Simulation summary

When Ge3Si5C4 (space group P3m1) is calculated with rSCAN, the density of states within about 0.4 eV of the Fermi energy is 0.196 states/eV per atom. When ordered In0.25Ga0.75Te0.25Se0.75 (space group P3m1) (+2% biaxial strain in the (0001) plane) is calculated with PBE+D3(BJ), the lattice constant a is 3.984 Å, the c is 16.04 Å, the crystallographic density Dx is 5.185 g/cm^3, the mean NN distance is 2.562 Å, the minimum first-shell distance around Se is 2.541 Å and the maximum first-shell Se–neighbour separation r_max is 2.547 Å. When unstrained AuSn (P63/mmc) is measured, the volume is 22.35 Å³/atom (diffraction). We ran DFT (PBEsol) on yuanjiangite (AuSn) (+1% uniaxial strain along [1-100]) and found that its V/N is 23.3 Å^3/atom. When Ca2Sc2CAs2 (space group P-6m2) (+3.6% uniaxial strain along [0001]) is calculated with RPBE, the V/N is 24.5 Å^3/atom. We ran MACE-MPA-0 (machine-learned potential) on IrNiSi4 (space group R-3m) and found that its stiffness matrix element C44 is 38.93 GPa, its Voigt-Reuss-Hill Poisson ratio ν_VRH is 0.402, its polycrystalline P-wave velocity is 5.601 km/s, its transverse acoustic velocity vT in polycrystalline form is 2.266 km/s and its ΘD (elastic) is 312.8 K. We ran optB88-vdW on TaN (space group P63/mmc) (-4.5% biaxial strain in the (0001) plane) and found that its lowest zone-center optical phonon frequency (negative if imaginary) is 154.4 cm⁻¹. When ordered PtSi0.25Ge0.75 (space group Pm) (+1% biaxial strain in the (010) plane) is calculated with MACE-MPA-0 (machine-learned potential), the V/N is 16.4 Å^3/atom. Experimentally, unstrained TiO2 (brookite, Pbca) has a band gap of 3.0 eV. We ran hybrid DFT (HSE06) on brookite TiO2 (space group Pbca) (+5.4% shear strain between [010] and [001]) and found that its computed direct gap Eg,dir is 3.912 eV. When Ba2LaNbO6 (space group C2/m) (-3.6% biaxial strain in the (001) plane, other dimensions held) is calculated with PW91 (remark: doubtful), the hole effective mass mh* harmonically averaged over directions is 2.410 m₀. When YSc6InN8 (space group C2/m) (+1.6% uniaxial strain along [001]) is calculated with DFT (PBE), the maximum first-shell N–neighbour separation r_max is 2.383 Å and the mean transverse normal strain is -0.401 %. When WS3 (space group I4/mcm) (at 3 GPa) is calculated with GFN1-xTB (tight binding), the density of states within about 0.4 eV of the Fermi energy is 0.279 states/eV per atom and the enthalpy difference with respect to the P4/nmm structure is -214.2 meV per atom. We ran PET-OMat-S (machine-learned potential) on ordered Hf0.25Zr0.75N (space group P-6m2) and found that its ΘD (elastic) is 576.6 K.